First-principles data

[HSE06 hybrid DFT] Cu4Si2S4TeSe in Cm: calculated Eg = 1.49 eV
[r2SCAN meta-GGA] FeB4 in Pnnm: lattice constant a = 4.515 Å, lattice parameter b = 5.254 Å, c lattice constant = 3.001 Å, mass density = 4.623 g/cc, mean nearest-neighbour (NN) spacing = 1.755 Å, mean interatomic distance between iron and its 12 nearest neighbouring atoms = 2.135 Å; vs experimental value: a = 4.579, b = 5.298, c = 2.999 Å (orthorhombic Pnnm, single crystal X-ray diffraction, on the paper's own axes)
[r2SCAN meta-GGA] TiAl in Cm, #8: mass density = 3.844 g/cc, mean nearest-neighbour (NN) spacing = 2.719 Å, lattice constant a = 10.47 Å, lattice parameter b = 3.135 Å, c lattice constant = 6.183 Å, lattice angle β of the conventional cell = 107.2 deg; vs experimental value: TiAl (P4/mmm): density = 3.8 g/cm³ (stoichiometric binary)
[HSE06 hybrid DFT] Ru3ZrSi2 in P-3m1 (remark: doubtful: it includes the strain energy of another functional's geometry): E_form = -0.92 eV/atom
[r2SCAN-L] Hf₂InB₂ in Cmmm, #65: average volume per atom = 14.9 A^3/atom
[PET-OMat-S (machine-learned potential)] NbMo₂In₉ in Fmmm, #69: E_form = 0.23 eV/atom
[r2SCAN meta-GGA] Sc₃Te₂Se in P3̄m1, #164, uniaxial [0001] strain of -4.5%, laterally clamped: electronic DOS in a window of about ±0.2 eV centered on the Fermi energy = 0.665 states/eV per atom, E_strained − E_unstrained = 16.30 meV atom⁻¹, uniaxial normal stress (compression negative) = -5.111 GPa
[DFT (PBEsol)] CaAl2C2 in P-3m1, at 8 GPa (remark: without LO-TO splitting): highest phonon wavenumber at q = 0 (without LO–TO splitting) = 639 cm^-1
[TM] Ta3NbW2C3 in P3m1: E_form = -0.47 eV/atom
[r2SCAN meta-GGA] In3AlAs2Sb2 in P3m1: E_form = -0.29 eV/atom
[SevenNet-0 (machine-learned potential)] CaCu₂SiSe₄ in I4̄2m, #121, keeping the CaCu₂SiS₄ lattice (remark: without LO-TO splitting): highest phonon wavenumber at q = 0 (without LO–TO splitting) = 456 cm^-1
[DFT (PBEsol)] Ba₂MgSe₂I₂ in I4/mmm, #139, keeping the Ba₂MgS₂I₂ lattice: lowest optical phonon frequency at Γ (imaginary shown as negative) = 53.64 cm^-1, average ε∞ = 5.442, polarization-averaged long-wavelength refractive index = 2.333, birefringence Δn (ne − no) = 0.002
[DFT-LDA] HfZrS₂Te₂ in P3̄m1, #164, biaxial ε∥ = +0.5%, (0001) plane: electronic DOS in a window of about ±0.2 eV centered on the Fermi energy = 0.313 states/eV per atom, E_strained − E_unstrained = 0.223 meV atom⁻¹, ⟨σ∥⟩ (tension positive) = 0.539 GPa
[DFT (PBEsol)] Bi₄O₇ in P1̄, #2, biaxial ε∥ = +3%, (100) plane: average volume per atom = 16.0 A^3/atom; vs experimental value: unstrained Bi4O7 (P-1): volume = 15.47 Å³/atom (diffraction)
[PET-MAD-S 1.6+D3(BJ) (machine-learned potential)] Lu₂YAlO₆ in R3̄, #148: VRH shear modulus G = 75.24 GPa, Young's modulus (Voigt–Reuss–Hill average) = 192.5 GPa, elastic constant C11 = 333.0 GPa, elastic constant C12 = 125.6 GPa, elastic constant C13 = 55.09 GPa, elastic constant C33 = 219.6 GPa
[r2SCAN meta-GGA] CaMgGe in F4̄3m, #216, keeping the CaMgSi lattice: mean nearest-neighbour (NN) spacing = 2.917 Å, average distance from the Ge site to its 8 nearest neighbors = 2.917 Å
[OFR2] TiMoRuPt in Pmmm, #47: E_form = -0.41 eV/atom
[DFT (PBEsol)] RbSiH₂ in C2, #5, biaxial ε∥ = +2%, (100) plane: low-frequency dielectric constant = 6.1
[SevenNet-l3i5 (machine-learned potential)] 4H-SiC in P6₃mc, #186: average volume per atom = 10.5 A^3/atom; vs experimental value: SiC (R3m): volume = 10.36 Å³/atom (diffraction)
[HSE06+BSE] CuAlS₂ in P4₂/m, #84: binding energy of the lowest Q = 0 exciton = 0.638 eV, spectral position of the lowest-energy bright exciton = 3.825 eV, index of refraction n at a wavelength of 589 nm accounting for electron-hole attraction = 2.261; vs experimental value: CuAlS2 (I-42d): exciton binding energy = 70 meV, or 0.07 eV; CuAlS2 (chalcopyrite, I-42d): refractive index = 2.4
[HSE06 hybrid DFT] BaPtZn in P63/mmc, +2% uniaxial strain along [11-20], other dimensions held: calculated Eg = 0.00 eV
[PET-OMAD-S+D3(BJ) (machine-learned potential)] Be₂Hg₄TeSe₅ in Cm, #8, biaxial ε∥ = -1.5%, (001) plane: lowest optical phonon frequency at Γ (imaginary shown as negative) = 24.00 cm^-1
[HSE06+D3(BJ)] WHfMo₂S₈ in P6̄m2, #187: average volume per atom = 17.6 A^3/atom
[HSE06 hybrid DFT] Au₂ZnGe in Fm3̄m, #225: calculated Eg = 0.00 eV